First-principles data

PBEsol gives YSc5N6 (P-3m1, trigonal) (-2.4% biaxial strain parallel to (0001)) a lattice constant a of 3.132 Å, a c-axis length of 15.90 Å, a ρ_calc of 4.888 g/cm³, an average nearest-neighbour interatomic distance of 2.234 Å, a shortest N–neighbor distance in the first coordination shell of 2.224 Å and a maximum distance from N to its first-shell neighbors of 2.331 Å.
PBE+U gives K3VF7 (P4/mbm, tetragonal) a lattice constant a of 8.089 Å and a c-axis length of 5.692 Å.
rev-vdW-DF2 gives ordered MoSe0.5Te1.5 (P-6m2, hexagonal) (+0.5% biaxial strain parallel to (0001)) a lattice constant a of 3.493 Å, a c-axis length of 27.54 Å, a ρ_calc of 7.462 g/cm³, an average nearest-neighbour interatomic distance of 2.675 Å, a shortest Mo–neighbor distance in the first coordination shell of 2.575 Å and a maximum distance from Mo to its first-shell neighbors of 2.732 Å.
PBE+U predicts that Sr3CoNb2O9 (C2) has a lattice constant a of 9.934 Å, a lattice parameter b of 5.725 Å, a c-axis length of 7.050 Å and a conventional unit-cell parameter β of 90.00 °.
PBEsol gives TaVH (Cm, monoclinic) (+1% biaxial strain parallel to (001)) a lattice constant a of 4.648 Å, a lattice parameter b of 3.254 Å, a c-axis length of 4.410 Å, a ρ_calc of 11.60 g/cm³, an average nearest-neighbour interatomic distance of 1.833 Å and a shortest H–neighbor distance in the first coordination shell of 1.769 Å.
PBEsol gives gamma′-trinickel aluminide (at 16 GPa) a lattice constant a of 3.440 Å, a ρ_calc of 8.281 g/cm³, an average nearest-neighbour interatomic distance of 2.433 Å, a shortest Ni–neighbor distance in the first coordination shell of 2.433 Å, a maximum distance from Ni to its first-shell neighbors of 2.433 Å and a volumetric strain of -6.550 %. Experimentally, Ni3Al (L12, Pm-3m) at ambient pressure has a = 3.56 Å (no ternary addition). Experimentally, Ni3Al (Pm-3m) at ambient pressure has a density of 7.5 g/cm³.
PBE gives SrSnS3 (R3m, rhombohedral) (at 2 GPa) a lattice constant a of 4.029 Å, a c-axis length of 25.34 Å, a ρ_calc of 4.232 g/cm³, an average nearest-neighbour interatomic distance of 2.743 Å, a shortest Sn–neighbor distance in the first coordination shell of 2.633 Å and a maximum distance from Sn to its first-shell neighbors of 2.840 Å.
r2SCAN predicts that CaMgNF (I-4m2, tetragonal) has a lattice constant a of 4.625 Å, a c-axis length of 10.03 Å, a ρ_calc of 3.017 g/cm³ and an average nearest-neighbour interatomic distance of 2.248 Å.
rev-vdW-DF2 gives Al2NP (P-6m2) a lattice constant a of 3.617 Å, a c-axis length of 7.185 Å, a ρ_calc of 2.018 g/cm³ and an average nearest-neighbour interatomic distance of 2.088 Å.
PBEsol predicts that sodium hydrogen fluoride (R-3m, rhombohedral) (remark: doubtful) has a lattice constant a of 3.464 Å. Measurements on it find a = 3.474, c = 13.75 Å (diffraction).
PBEsol predicts that monoclinic HfO2 (P21/c) (at 7.5 GPa) has a lattice constant a of 4.984 Å, a lattice parameter b of 5.153 Å, a c-axis length of 5.109 Å, a ρ_calc of 10.78 g/cm³ and an average nearest-neighbour interatomic distance of 2.043 Å. When HfO2 (P21/c) is measured, a = 5.116, b = 5.172, c = 5.295 Å (on the paper's own axes). When HfO2 (monoclinic, baddeleyite type, P21/c) at ambient pressure is measured, the density is 10.108 g/cm³ (298 K, X-ray density).
r²SCAN+D3(BJ) gives PtSeTe (P3m1, trigonal) (uniaxially strained by +2% along [1-100]) a lattice constant a of 3.956 Å, a c-axis length of 5.052 Å, a ρ_calc of 9.873 g/cm³, an average nearest-neighbour interatomic distance of 2.604 Å, a shortest Se–neighbor distance in the first coordination shell of 2.583 Å and a maximum distance from Se to its first-shell neighbors of 2.607 Å.